Simulation summary

sodium yttrium indium iodide (NaYIn₂I₆) [R3]; HSE; formation energy -1.20 eV per atom
magnesium cyanamide (MgCN₂) [R3̄m], ε_[0001] = -3%, uniaxial; B3LYP; computed band gap 5.80 eV
SnPbGe2 [Pmc21]; MACE-MPA-0 (machine-learned potential); lowest optical phonon at the zone centre (negative if imaginary) 29.66 cm⁻¹
ruthenium chromium antimonide (RuCrSb₂) [Pmc2₁], uudd state; WC; magnetic moment 0.00 μB per atom
potassium copper sulfide (KCu₄S₃) [P4/mmm], +2% (001) biaxial strain; GGA-PBEsol; computed band gap 0.00 eV; vs experiment: unstrained KCu4S3 (P4/mmm): band gap 0 eV (metallic, no gap)
tellurium disulfide (TeS₂) [R3̄m]; HSE06+D3(BJ); computed smallest direct gap 0.893 eV
beryllium copper titanium telluride (BeCu₂TiTe₄) [I4̄]; r²SCAN; volume 26.0 Å³ per atom
tin tungsten selenide (SnW₃Se₈) [Imm2]; WC; density of states within about 0.4 eV of the Fermi level 0.226 states/eV per atom